Zn2Mo (space group R-3m) was studied in PET-MAD-S 1.6 (machine-learned potential), where its formation energy equals 0.1 eV per atom. Mo3V2Nb (space group C2/m) was studied in PBEsol, where its bulk modulus equals 237 GPa. Within PBEsol, V2TiSi6 (space group C222) is found to have a volume of 13 Å³ per atom. CsCaCO3F (space group P-6m2) was studied in r2SCAN, where its volume equals 16 Å³ per atom. In the lab, CsCaCO3F (P-62m) shows a volume of 16.19 Å³/atom (293 K, diffraction). MgYScAu2 (space group I-4m2) was studied in PBEsol (remark: without LO-TO splitting), where its highest zone-center phonon frequency equals 324 cm⁻¹. Mo3Ti (space group Cmcm) was studied in LDA, where its density of states within about 0.2 eV of the Fermi level equals 0.726 states/eV per atom. Within r2SCAN, TiBaF6 (space group R-3m) (ε_[11-20] = +2.4%, uniaxial) is found to have a theoretical smallest direct gap of 5.168 eV. Ag3Al (space group Cmmm) was studied in HSE06 (remark: without LO-TO splitting), where its highest zone-center phonon frequency equals 203 cm⁻¹.